First-principles data

MoW$_{2}$Si$_{6}$ (C2/m, No. 12); PET-OMat-S (machine-learned potential); incompressibility: 211 GPa
NiPtCo (P3m1, No. 156); SevenNet-0 (machine-learned potential); Hill shear modulus: 75.90 GPa; Young's modulus E in the Hill approximation: 206.5 GPa; elastic tensor component C$_{11}$: 379.7 GPa; elastic tensor component C$_{12}$: 200.2 GPa; elastic tensor component C$_{13}$: 162.6 GPa; elastic tensor component C$_{33}$: 402.7 GPa
NiRu$_{2}$ (P$\bar{3}$m1, No. 164); RPBE; electronic density of states near the Fermi level (within about 0.2 eV): 1.438 states/eV per atom; average electron speed at the Fermi level: 3.577 10⁵ m/s
VO2(B) (C2/m); PBE; V/N: 11.4 A^3/atom [expt.: volume = 11.42 Å³/atom (diffraction)]
GeSi$_{5}$ (P3m1, No. 156), +1% (0001) biaxial strain; PBE; effective mass of electrons: 0.30 m₀
WNbRbO$_{6}$ (Imma, No. 74), lattice parameters set to CsNbWO$_{6}$ values; HSE06@PBE; theoretical bandgap: 4.50 eV
VSe (vanadium(II) selenide) (Cmcm, No. 63), +3% (001) biaxial strain; PBEsol; maximum spin magnetic moment on a single atom: 1.988 μB; E(ε) − E(0): 7.633 meV per atom; average in-plane stress (tensile positive): 2.385 GPa
YNbO$_{4}$ (yttrium orthoniobate) (P2$_{1}$, No. 4), -2.4% (100) biaxial strain; GW (G0W0@PBE); theoretical bandgap: 3.71 eV [expt.: unstrained YNbO4 (monoclinic fergusonite, C2/c): band gap = 4.55 eV (powder, UV-vis diffuse reflectance)]
ordered Al$_{0.5}$In$_{0.5}$N (P4/mmm, No. 123); PBE; Hill shear modulus: 126.7 GPa; Young's modulus E in the Hill approximation: 312.5 GPa; elastic tensor component C$_{11}$: 395.4 GPa; elastic tensor component C$_{12}$: 50.41 GPa; elastic tensor component C$_{13}$: 140.4 GPa
Rb$_{3}$Sb (trirubidium antimonide) (Fm$\bar{3}$m, No. 225), under 2 GPa; r2SCAN; effective mass of electrons: 0.18 m₀
Ni$_{3}$PdRu$_{4}$Si$_{4}$ (Pm, No. 6), uniaxially strained by +1% along [010], zero transverse strain; r2SCAN; electronic density of states near the Fermi level (within about 0.4 eV): 0.678 states/eV per atom; E(ε) − E(0): 1.351 meV per atom; σ$_{uniaxial}$ (tensile > 0): 3.733 GPa
Ge$_{2}$BiSb$_{3}$Se$_{8}$ (C222, No. 21); PBEsol; V/N: 25.8 A^3/atom
CaTaFe4 (F-43m); PBEsol; electronic density of states near the Fermi level (within about 0.2 eV): 0.756 states/eV per atom; spin polarisation in the vicinity of the Fermi level: 18.14 %; maximum spin magnetic moment on a single atom: 1.733 μB
ordered Sc$_{0.5}$Al$_{0.5}$N (P4/mmm, No. 123); PET-MAD-S 1.6 (machine-learned potential); lowest zone-center optical phonon frequency (negative if imaginary): 171.3 cm^-1
MgCdSSe (Pmm2); PBEsol; crystal density: 4.061 g/cm^3; average distance from each atom to its closest neighbor: 2.505 angstrom; cell length a: 4.166 angstrom; cell length b: 4.174 angstrom; length of lattice vector c: 5.826 angstrom; average of the 4 shortest interatomic distances from the Mg site: 2.509 angstrom
GeSi$_{2}$O$_{6}$ (C222, No. 21), uniaxially strained by +3% along [001], zero transverse strain; PET-OMAD-S+D3(BJ) (machine-learned potential); E(ε) − E(0): 6.634 meV per atom; σ$_{uniaxial}$ (tensile > 0): 4.869 GPa